Simulation summary

Within DFT (PBE), Ca₂AlTaO₆ (P4/mmm) is found to have a bulk modulus of 176 GPa. AlIn₃O₆ (R3) was studied in MACE-MPA-0 (machine-learned potential), where its bulk modulus equals 165 GPa. Cd₃MgS₂Se₂ (Cmm2) was studied in MACE-MPA-0+D3(BJ) (machine-learned potential), where its bulk modulus equals 50 GPa. Experiment gives Au (Fm-3m) a bulk modulus of 167 GPa (fcc, commercial purity). face-centered cubic Au was studied in RPBE, where its bulk modulus equals 120 GPa. Within SevenNet-0 (machine-learned potential), TaNbN2 (P-6) is found to have a bulk modulus of 285 GPa. Measurements on Rh (Fm-3m) find a bulk modulus of 271.96 GPa. Rh (Fm-3m) was studied in DFT (PBEsol), where its bulk modulus equals 297 GPa. Within DFT (PBEsol), WMoN₂ (P3̄m1) is found to have a bulk modulus of 397 GPa. B₃PAsSb (P3m1) was studied in DFT (PBE), where its bulk modulus equals 122 GPa. Within DFT (PBE), CsPbClI₂ (Pmmm) is found to have a bulk modulus of 15 GPa. Within PET-OMat-S (machine-learned potential), MgYAuCd (F4̄3m) is found to have a bulk modulus of 67 GPa. Experiment gives NaH (Fm-3m) a bulk modulus of 19.4 GPa (powder, high-pressure X-ray diffraction). NaH (Fm-3m) was studied in MACE-MPA-0 (machine-learned potential), where its bulk modulus equals 23 GPa. Hf2Zr3Se10 (C2/m) was studied in SevenNet-l3i5 (machine-learned potential) (remark: doubtful: it relaxed to a cell whose proportions differ from the given one's by over 8%), where its bulk modulus equals 83 GPa. Within DFT-LDA, In₂Al₂SbAs₃ (Pm) is found to have a bulk modulus of 62 GPa. Within MACE-MPA-0 (machine-learned potential), CdHgSe2 (R3m) is found to have a bulk modulus of 39 GPa. PtFeNi2 (R3m) was studied in PET-OMat-S (machine-learned potential), where its bulk modulus equals 195 GPa. FeNi₇ (Fm3̄m) was studied in MACE-MPA-0 (machine-learned potential), where its bulk modulus equals 207 GPa.